| Crystal | Symmetry | Case | Method | Result | expt. |
|---|---|---|---|---|---|
| YTh | P4/mmm | - | PBEsol | theoretical electronic band gap 0.00 eV | - |
| CsSiCl3 | R3m | - | r2SCAN+rVV10 | density 2.85 g/cm3; energy above the lowest-energy combination of other phases 182 meV atom⁻¹; cohesion energy 3.42 eV/atom | - |
| 2H-LiNbS2 | P63/mmc | - | r2SCAN+rVV10 | largest principal effective mass of holes 0.63 mₑ; energy separation between the highest and second-highest valence bands at the VBM k-point 1.01 eV; smallest splitting between the lowest and next conduction bands near the conduction band minimum 0.48 eV; smallest energy separation to the next band among states near the valence band maximum 0.67 eV | - |
| Cs4Ti4Ge3O16 | R3m | gap: G0W0 | the Bethe-Salpeter equation (on r2SCAN's bands) | lowest singlet exciton binding energy from the Bethe–Salpeter equation 1.651 eV; energy of the first non-dark singlet exciton relative to the lowest singlet 80 meV; ΔEST 75.5 meV | - |
| Ga4Se3S | R3m | - | r2SCAN+rVV10 | density 4.77 g/cm3; energy above the lowest-energy combination of other phases 13 meV atom⁻¹; cohesion energy 3.60 eV/atom | - |
| K4SnO4 | P-1 | - | r2SCAN+rVV10 | mean atomic volume 19.6 Å³ per atom | volume 19.83 Å³/atom (diffraction) |
| CuSbPoI2 | P3m1 | - | HSE06+D3 | net spin moment 0.00 Bohr magnetons per atom | - |
| NaCON | R-3c | - | HSE06 | theoretical min. direct gap 6.32 eV | optical gap 5.06 eV (powder, UV/Vis absorption edge) |
| MoGeAs | C2/m | - | r2SCAN with spin-orbit coupling | signed inversion gap at the r2SCAN level (positive if normal, negative if inverted) 0.13 eV | - |
| In4As2Se3 | P1 | - | r2SCAN | ΔEf -0.56 eV/atom | - |
| NiAs-type NiBi | P63/mmc | - | PBE | net spin moment 0.00 Bohr magnetons per atom | - |
| NaAgBi | P63/mmc | - | symmetry alone (an inversion centre) | average band spin splitting at the Fermi energy calculated with r2SCAN 0.000 meV | - |